r2SCAN meta-GGA run on monoclinic Al3 As2 B3 P4 in No. 8, neutral V_As (4-fold site), supercell size: 48 atoms finished: calculated maximum gap around the Fermi energy = 0.637 eV, calculated energy gap between occupied and unoccupied states = 0.637 eV
HSE12s run on rhombohedral Al2 B4 N5 P1 in No. 146, 2D sheet, layer count 1 finished: calculated E_g = 2.99 eV
PET-OMat-S (machine-learned potential) run on tetragonal Mo1 Ni1 P2 Sr1 in No. 119 finished: minimum optical phonon frequency ω_min at the Γ point (imaginary modes negative) = 93.09 cm^-1
GGA-PBEsol run on tetragonal ordered In0.4Ga0.6N in No. 119, neutral Ga_i, pure-element reservoirs, 50-atom supercell finished: formation energy = 5.32 eV
r2SCAN meta-GGA run on LaRh6Ge4 in P-6m2, neutral Ge vacancy (9-fold site), 33-atom cell finished: mean radial displacement of the defect's first coordination shell (positive outward) = -0.096 angstrom, greatest distance moved by any host atom = 0.175 angstrom
vdW-DF-cx run on hexagonal lutetium oxyselenide in No. 194, (11-20) surface plane, 3.7 Å thick layer finished: calculated minimum direct energy gap = 2.566 eV
PBEsol+SOC run on tetragonal Co1 P2 Sr1 V1 in No. 119, (100) surface plane, 3.8 Å thick layer finished: mean density of states in a window of roughly ±0.2 eV centred on E_F = 1.047 states/eV per atom, maximum local spin moment = 1.313 Bohr magnetons, magnitude of the largest atomic orbital magnetic moment = 0.053 Bohr magnetons
HSE06 hybrid DFT run on orthorhombic ordered Cs0.75Na0.25Te in No. 71, (010) surface plane, 6.5 Å thick layer finished: calculated minimum direct energy gap = 1.830 eV
GW (G0W0@r2SCAN) run on Sr3SSe2 in Immm, (010) surface, 6.1 Å film finished: calculated minimum direct energy gap = 4.728 eV
HSE03 run on tetragonal Au1 Bi2 Sn1 in No. 129, Sb_Bi (5-fold site), on 1 of 16 sublattice sites finished: mean density of states in a window of roughly ±0.4 eV centred on E_F = 0.494 states/eV per atom
HSE06 hybrid DFT run on cubic Co2 Fe1 Ge1 in No. 221 (remark: doubtful: it includes the strain energy of another functional's geometry) finished: ΔE_f = -0.29 eV per atom [observed: Co2 Fe1 Ge1 (Fm-3m): formation enthalpy -46 kJ/mol (give or take 0.022, at 298 K, by direct synthesis calorimetry)]
HSE06 hybrid DFT run on La2Rh2Au in Cmmm, (110) surface, 11.4 Å film finished: work function = 2.57 eV
HSE06 hybrid DFT run on As1 Cu1 O2, neutral V_Cu in a sheet, supercell size: 32 atoms (remark: doubtful) finished: work function = 5.58 eV
PET-OMat-S (machine-learned potential) run on open-framework silicon (Si24) finished: Debye temperature Θ_D from the average sound velocity = 544.9 K [observed: Si (Fd-3m): Debye temperature 645 K (compiled low-temperature limit)]
r2SCAN meta-GGA run on tetragonal ytterbium orthovanadate in No. 141, (100) surface plane, 3.5 Å thick layer finished: maximum local spin moment = 0.892 Bohr magnetons
r2SCAN+D3(BJ) run on orthorhombic ordered LaSe0.5S0.5Te2 in No. 38 finished: volume = 29.2 Å³/atom
GGA-PBEsol run on rhombohedral Ba1 H4 Ti1 in No. 166, neutral V_H (9-fold site), supercell size: 42 atoms finished: mean density of states in a window of roughly ±0.4 eV centred on E_F = 0.459 states/eV per atom
GGA-PBEsol run on rhombohedral ordered Hf0.5Ti0.5NiSi in No. 160 finished: electron effective mass m* = 0.74 m_0
HSE06 hybrid DFT run on Ga6PAs5 in Pm, Sn substituting for Ga (site 3 of 6), 1 in 12 (remark: doubtful: it includes the strain energy of another functional's geometry) finished: substitution energy = 1.88 eV
GGA-PBEsol run on orthorhombic Hf1 P1 V2 in No. 63 finished: volume = 14.5 Å³/atom
WC run on hexagonal Co2 Cu3 Ti3 in No. 189, (10-10) surface plane, 16.8 Å thick layer (remark: doubtful: it includes the strain energy of another functional's geometry) finished: specific surface energy = 2.89 J/m^2
r2SCAN meta-GGA run on hexagonal Al3 Au1 Si2 Y3 in No. 189 finished: mean density of states in a window of roughly ±0.2 eV centred on E_F = 0.479 states/eV per atom
r2SCAN meta-GGA run on B2 YbZn in Pm-3m, Al substituting for Zn, 1 in 16 (remark: doubtful) finished: mean density of states in a window of roughly ±0.4 eV centred on E_F = 4.111 states/eV per atom
r2SCAN meta-GGA run on cubic Fe1 Ir1 Rh1 Sc1 in No. 216 (remark: without LO-TO splitting) finished: highest-frequency Γ mode without LO–TO splitting = 278 cm^-1
PET-OMAD-S (machine-learned potential) run on tetragonal Ta5 W4 in No. 139, (110) surface plane, 20.5 Å thick layer finished: specific surface energy = 2.91 J/m^2
HSE06 hybrid DFT run on CdZn3S4 in Cm, (010) surface, 3.9 Å film finished: mean nearest-neighbor separation = 2.285 angstrom, distance between the top and bottom atomic planes of the slab = 2.682 angstrom, minimum nearest-neighbour distance = 2.257 angstrom
GGA-PBEsol run on trigonal Co2 Cu3 Ni1 in No. 156, (11-20) surface plane, 4.9 Å thick layer finished: work function = 4.54 eV
r2SCAN meta-GGA run on MgAuCu2 in I4/mmm, (100) surface, 5.8 Å film finished: mean nearest-neighbor separation = 2.628 angstrom, distance between the top and bottom atomic planes of the slab = 4.088 angstrom, minimum nearest-neighbour distance = 2.550 angstrom
PET-MAD-S 1.6 (machine-learned potential) run on Ir3ZnGa2 in P4/mmm finished: volume = 13.7 Å³/atom
GGA-PBEsol run on triclinic ordered Li0.5Na0.5PbBr2.5Cl0.5 in No. 1 finished: volume = 29.9 Å³/atom
r2SCAN meta-GGA run on trigonal C8 Si5 Ti3 in No. 156, P_C (site 2 of 8), doped with 12.5% phosphorus finished: lattice parameter along the a axis = 3.211 angstrom, unit cell dimension c = 21.83 angstrom, average bond length at the dopant site (4 nearest neighbors) = 2.270 angstrom, lattice volume change on a per-atom basis = 7.243 %
r2SCAN meta-GGA run on akimotoite (magnesium metasilicate) in No. 148, Zr_Mg, on 1 of 8 sublattice sites finished: lattice parameter along the a axis = 4.757 angstrom, unit cell dimension c = 13.88 angstrom, average bond length at the dopant site (6 nearest neighbors) = 2.218 angstrom, lattice volume change on a per-atom basis = 3.458 %